First-principles data

BaMoS4 [I41/a, No. 88], -2% uniaxial strain along [001] by PET-MAD-S 1.6+D3(BJ) (machine-learned potential) -> ΔE vs. the undeformed cell 1.180 meV atom⁻¹, uniaxial stress σ (positive in tension) -0.688 GPa
Li6MgF8 [Fm-3m], +2% biaxial strain in the (110) plane, other dimensions held by HSE06@PBE -> computed minimum vertical band gap 10.42 eV
B1 AgBr by PBE -> computed band-gap energy 0.67 eV; vs expt.: band gap 2.6 eV (optical excitation energy)
Ba2ZrTiO6 [Fm-3m, No. 225] by MACE-MPA-0 (machine-learned potential) -> mean atomic volume 14.2 A^3/atom
Cu2ZnZrS4 [I-4, No. 82] by PBE -> lowest q = 0 optical phonon frequency ν_opt (minus sign if imaginary) 68.57 cm⁻¹
MgCd2O3 [P-3m1, No. 164], +2% biaxial strain in the (0001) plane by HSE06@PBE -> computed band-gap energy 1.75 eV
rock-salt SnSe [Fm-3m, No. 225], +1.6% biaxial strain in the (001) plane, other dimensions held by SevenNet-l3i5 (machine-learned potential) -> ΔE vs. the undeformed cell 5.321 meV atom⁻¹, mean in-plane stress σ∥ (positive = tensile) 1.832 GPa
alpha-MgSO4, +2.4% uniaxial strain along [010] by PET-OMat-S (machine-learned potential) -> ΔE vs. the undeformed cell 2.384 meV atom⁻¹, uniaxial stress σ (positive in tension) 2.756 GPa
Ga2Al3As5 [R3m, No. 160] by r2SCAN -> unit cell dimension a 4.013 Å, lattice constant c 49.12 Å, mass per unit volume 4.327 g/cc, average nearest-neighbor distance ⟨dNN⟩ 2.456 Å
SiGe [Pm, No. 6], +0.8% uniaxial strain along [010] by SevenNet-0 (machine-learned potential) -> ΔE vs. the undeformed cell 0.362 meV atom⁻¹, uniaxial stress σ (positive in tension) 0.673 GPa
Ca2SnTiO6 [P4/mmm, No. 123] by PBE (remark: doubtful) -> mh* (harmonic average over directions) 1.246 mₑ
cinnabar-type HgSe, +4.5% biaxial strain in the (10-10) plane, other dimensions held by GW (G0W0 from PBE) -> computed band-gap energy 1.47 eV; vs expt.: unstrained HgSe (F-43m): band gap 0.0 eV (zero-gap material)
Ag3YBr6 [Fm-3m, No. 225], on the lattice of Na3YBr6 by r2SCAN -> CBM effective mass 0.38 mₑ
BaSrZr2O6 [Amm2, No. 38], +0.5% biaxial strain in the (001) plane by PBEsol -> unit cell dimension a 8.359 Å, unit cell dimension b 5.913 Å, lattice constant c 5.876 Å, mass per unit volume 5.757 g/cc, average nearest-neighbor distance ⟨dNN⟩ 2.218 Å, shortest Zr–neighbor distance in the first coordination shell 2.065 Å
K3Sb [P63/mmc, No. 194], at 2 GPa by r2SCAN -> computed band-gap energy 0.99 eV; vs expt.: K3Sb (hexagonal, Na3As type, P63/mmc): band gap 1.1 eV (n-type)
WMoS2Te2, sheet, +2% biaxial strain in its plane by PET-OMat-S (machine-learned potential) -> ΔE vs. the undeformed cell 9.322 meV atom⁻¹, mean in-plane 2D stress (positive = tensile) 2.162 N/m
ScCu2InO4 [C2/m, No. 12] by PBEsol -> mean atomic volume 13.2 A^3/atom
SnSeTe, sheet by PBEsol (remark: without LO-TO splitting) -> ω_max(Γ) 227 cm⁻¹
β-AgI [P63mc] by r2SCAN (remark: without LO-TO splitting) -> ω_max(Γ) 116 cm⁻¹; vs expt.: AgI (P63mc): highest zone-centre phonon 112 cm⁻¹ (nanostructure, Raman scattering)
GaScAl2O6 [R3, No. 146], +1% biaxial strain in the (0001) plane by PBEsol -> relative change in the (0001) interplanar spacing -0.694 %
Tl2OsCl3Br3 [Fmm2, No. 42], +3.6% biaxial strain in the (001) plane by PBEsol -> maximum distance from Os to its first-shell neighbors 2.472 Å, relative change in the (001) interplanar spacing -4.414 %
SrCr3Mn4O12 [Im-3, No. 204] by PBE+U -> max. atomic spin moment ms 3.850 Bohr magnetons
In3GaSe3S [P3m1, No. 156], +1.5% biaxial strain in the (0001) plane by HSE06@PBE -> computed minimum vertical band gap 0.791 eV
cubic perovskite PbSnO3 [Pm-3m, No. 221] by revPBE -> CBM effective mass 0.27 mₑ
Au2S3I [R-3m, No. 166] by PBEsol -> mass per unit volume 7.264 g/cc, average nearest-neighbor distance ⟨dNN⟩ 2.526 Å, unit cell dimension a 7.479 Å, lattice constant c 17.47 Å, mean distance between the sulfur site and the 3 closest atoms 2.418 Å
LiCuO [Cmme] by PBE -> mean atomic volume 12.7 A^3/atom; vs expt.: LiCuO (I4/mmm): volume 11.50 Å³/atom (diffraction)
Li2AgAl3O6 [C2/m, No. 12] by PBE -> shortest Al–neighbor distance in the first coordination shell 1.889 Å, maximum distance from Al to its first-shell neighbors 2.008 Å
NbWAl10 [P312, No. 149], +0.75% biaxial strain in the (0001) plane by LDA (remark: doubtful) -> density of states within about 0.4 eV of the Fermi energy 0.309 states/eV per atom
IrRhNiAl3 [P4mm] by PBE -> density of states within about 0.2 eV of the Fermi energy 0.424 states/eV per atom
CrTiNbN3 [P-3m1, No. 164], P-3m1 order with 33% unlike pairs by TPSS (remark: doubtful: it includes the strain energy of another functional's geometry) -> E_form -1.05 eV atom⁻¹
MnCoSn2O6 [R3, No. 146], -1.5% biaxial strain in the (0001) plane by PBE (remark: not the ground state) -> max. atomic spin moment ms 4.393 Bohr magnetons, ΔE vs. the undeformed cell 5.314 meV atom⁻¹, mean in-plane stress σ∥ (positive = tensile) -4.529 GPa
VNiSi4 [R-3m, No. 166] by PBEsol -> mean atomic volume 13.8 A^3/atom